Simulation summary

Formula & Symmetry & System & Method & Remark & Result & measured \\
\hline
ordered PbS0.4Se0.4Te0.2 & R3m & - & r²SCAN & doubtful & hole mass (harmonic mean over directions) 0.149 m_e & - \\
ordered Mo0.5W0.5S2 & P-6m2 & - & rev-vdW-DF2 & - & calculated smallest direct gap 1.512 eV & Mo0.5W0.5S2 (alloy, P63/mmc): smallest direct gap = 1.92 eV (80 K, reflectance) \\
YIr2In & P63/mmc & - & PBEsol & - & volume 19 Å³ per atom & - \\
NbFe4Co & F-43m & - & PBEsol & - & bulk modulus 222 GPa & - \\
C2F6Hg2O6Se2 & P-1 & at 1.5 GPa & r2SCAN+D4 & - & electron effective mass 1.03 electron masses & - \\
Au5InS4 & P-1 & - & PET-OMat-S (machine-learned potential) & - & volume 23 Å³ per atom & - \\
Cs2SrS2O8 & R-3m & - & MS0 & doubtful & hole mass (harmonic mean over directions) 7.683 m_e & - \\
SnPb7Se4Te4 & Pm & -1.6% biaxial strain in the (010) plane & GFN1-xTB (tight binding) & - & energy relative to the unstrained cell 6.791 meV/atom; mean in-plane stress, positive in tension -2.439 GPa & - \\
ordered Cd0.5Hg0.5Se0.5Te0.5 & R3m & - & PBE0 & - & calculated band gap 0.8 eV & - \\
Li7Nb12S24 & P-1 & - & r²SCAN & - & elastic Debye temperature 397.2 K & - \\
Ta8Sb & I4/mmm & - & AM05 & - & density of states within about 0.2 eV of the Fermi level 0.988 states/eV per atom & - \\
ordered ScGa2Al0.5In0.5O6 & C2 & -2% uniaxial strain along [100] & r²SCAN & - & longest distance from Ga to its first shell of neighbours 1.890 Å; mean transverse strain 0.620 % & - \\